DFT results

compound & space group & case & measured & theory & result \\
\hline
Sn3SiO8 & P2/m & - & - & r2SCAN meta-GGA & a 4.597 Å; unit cell dimension b 3.093 Å; c 9.292 Å; mass density 6.438 g/cm3; ⟨d$_{NN}$⟩ 1.939 Å; ∠(a, c) of the conventional cell 91.13 ° \\
ScTaGe2Te2 & P4mm & - & - & DFT (PBEsol) & a 3.811 Å; c 8.346 Å; mass density 8.579 g/cm3; ⟨d$_{NN}$⟩ 2.807 Å \\
MnNbSi2 & P21 & -0.8% uniaxial strain along [010] & - & DFT (PBEsol) & a 4.764 Å; unit cell dimension b 4.767 Å; c 4.782 Å; mass density 6.243 g/cm3; ⟨d$_{NN}$⟩ 2.382 Å; d$_{min}$(Mn–first shell) 2.282 Å \\
SnSi$_4$Ge$_5$ & I$\bar{4}$, no. 82 & - & - & r2SCAN meta-GGA & a 8.929 Å; c 5.655 Å; mass density 4.377 g/cm3; ⟨d$_{NN}$⟩ 2.423 Å; d$_{min}$(Sn–first shell) 2.617 Å; distance from Sn to its farthest first-shell neighbor 2.617 Å \\
CrCuTe$_2$ & P$\bar{3}$m1, no. 164 & - & - & DFT (PBEsol) & a 4.089 Å; c 5.676 Å; mass density 7.489 g/cm3; ⟨d$_{NN}$⟩ 2.749 Å \\
CaBaSb$_4$ & Pm, no. 6 & - & - & DFT (PBE) & a 4.857 Å; unit cell dimension b 4.377 Å; c 9.497 Å; mass density 5.605 g/cm3; ⟨d$_{NN}$⟩ 3.121 Å; ∠(a, c) of the conventional cell 102.9 ° \\
Ni$_3$PdGe$_2$Si$_2$ & Pm, no. 6 & under biaxial strain of -1% in the (001) plane & - & DFT (PBE) & a 5.513 Å; unit cell dimension b 3.291 Å; c 5.984 Å; mass density 7.402 g/cm3; ⟨d$_{NN}$⟩ 2.363 Å; d$_{min}$(Si–first shell) 2.326 Å \\
PdPtSi & Amm2, no. 38 & under biaxial strain of +1.6% in the (001) plane & - & DFT (PBEsol) & a 3.611 Å; unit cell dimension b 11.24 Å; c 6.341 Å; mass density 12.76 g/cm3; ⟨d$_{NN}$⟩ 2.430 Å; d$_{min}$(Pd–first shell) 2.384 Å \\
Sn3ZnO4 & Pmm2 & -2.25% biaxial strain in the (001) plane & - & PBE+D3(BJ) & a 3.731 Å; unit cell dimension b 7.598 Å; c 4.717 Å; mass density 6.028 g/cm3; ⟨d$_{NN}$⟩ 2.108 Å; d$_{min}$(O–first shell) 1.980 Å \\
ZnSe & - & under biaxial strain of +1% in the (111) plane & unstrained ZnSe (cubic, F-43m): density 5.3 g/cm³; unstrained ZnSe (diamond-like, F-43m): a = 5.653 Å & DFT (PBE) & a 5.764 Å; mass density 5.009 g/cm3; ⟨d$_{NN}$⟩ 2.486 Å; d$_{min}$(Zn–first shell) 2.486 Å; distance from Zn to its farthest first-shell neighbor 2.499 Å; (111) out-of-plane strain -0.603 % \\
PtVHfSe$_6$ & P3m1, no. 156 & under biaxial strain of +1% in the (11$\bar{2}$0) plane & - & PBE+D3(BJ) & a 3.667 Å; c 16.90 Å; mass density 7.642 g/cm3; ⟨d$_{NN}$⟩ 2.565 Å; d$_{min}$(V–first shell) 2.531 Å; distance from V to its farthest first-shell neighbor 2.562 Å \\
Ti$_2$SrPbO$_6$ & P4mm, no. 99 & -3% uniaxial strain parallel to [110] & - & DFT (PBE) & a 3.828 Å; c 9.084 Å; mass density 6.068 g/cm3; ⟨d$_{NN}$⟩ 2.003 Å; d$_{min}$(Ti–first shell) 1.766 Å; distance from Ti to its farthest first-shell neighbor 1.968 Å \\
rock-salt ZnO & Fm-3m & - & a = 4.28 Å (powder, energy-dispersive synchrotron X-ray diffraction), density 6.91 g/cm³ (rock salt) & DFT (PBEsol) & a 4.274 Å; mass density 6.923 g/cm3; ⟨d$_{NN}$⟩ 2.137 Å; d$_{min}$(O–first shell) 2.137 Å; distance from O to its farthest first-shell neighbor 2.137 Å \\
PdCo$_3$Fe$_4$ & Im$\bar{3}$m, no. 229 & +1.5% uniaxial strain parallel to [111] & - & DFT-LDA & a 5.659 Å; mass density 9.288 g/cm3; ⟨d$_{NN}$⟩ 2.440 Å; d$_{min}$(Fe–first shell) 2.440 Å; distance from Fe to its farthest first-shell neighbor 2.481 Å; mean lateral strain ε$_{lat}$ -0.381 % \\
CdCo2SiO5 & P4/nmm & - & - & PBE+U & a 6.675 Å; c 4.734 Å \\
CaIrS2O & Cmcm & - & - & r2SCAN meta-GGA & a 3.603 Å; unit cell dimension b 11.30 Å; c 8.013 Å; mass density 6.360 g/cm3; ⟨d$_{NN}$⟩ 2.267 Å; d$_{min}$(Ir–first shell) 2.180 Å \\